First-principles data

V3Cu2 (space group I4/mmm), at 4 GPa by HSE06 (remark: without LO-TO splitting) -> ω_max(Γ) 330 cm-1
Ta2VC2Si (space group I4mm) by PBEsol -> elastic stiffness c33 374.1 GPa, elastic stiffness c44 73.23 GPa, polycrystalline Poisson's ratio ν (Hill average) 0.272, longitudinal wave velocity of the polycrystalline aggregate 6.054 km s⁻¹, transverse sound velocity vt of the polycrystalline aggregate 3.387 km s⁻¹, elastic Debye temperature θD 477.6 K
ScIn2GaN4 (space group C2/m), -1.5% biaxial strain in the (010) plane by PBEsol -> static dielectric constant ε0 51
PdAg5 (space group Cmmm), +2.4% biaxial strain in the (100) plane, other dimensions held by PBEsol -> calculated band-gap energy 0.0 eV
ZrTiO4 (space group C2) by r2SCAN -> softest optical mode frequency at q = 0 (negative if unstable) 117.7 cm-1, Tr(κL)/3 at 300 K 5.583 W m-1 K-1, average κL at 300 K (isotopically pure) 5.604 W m-1 K-1
Mn2PtPd (space group P4/mmm) by r2SCAN+rVV10 (remark: not the ground state) -> mean density of states in a window of roughly ±0.2 eV centred on EF 0.274 states/eV per atom, ⟨vF⟩ 8.391 10⁵ m/s, spin polarization around the Fermi energy -10.99 %, largest local spin magnetic moment μ_spin 4.121 μB [experiment: ordered moment 4.093 μB (L1_0 (CuAu-I type), Pt/Pd disordered, for Mn, 296 K, neutron powder diffraction)]
ordered Ba2AgAs0.5P0.5 (space group P2/m) by vdW-DF-cx -> calculated Eg^dir 0.900 eV
Ag2SnTeO6 (space group R3) by PBEsol -> formation energy from the elements -0.9 eV/atom
ScZrBi (space group I4/mmm) by HSE06 -> formation energy from the elements -0.6 eV/atom
LaAuZnAs2 (space group P3m1) by PET-OMat-S (machine-learned potential) -> softest optical mode frequency at q = 0 (negative if unstable) 48.30 cm-1
AuSnBi (space group F-43m) by r2SCAN -> formation energy from the elements 0.0 eV/atom
TaIrCo4 (space group F-43m) by WC -> net magnetic moment μ 0.9 μ_B/atom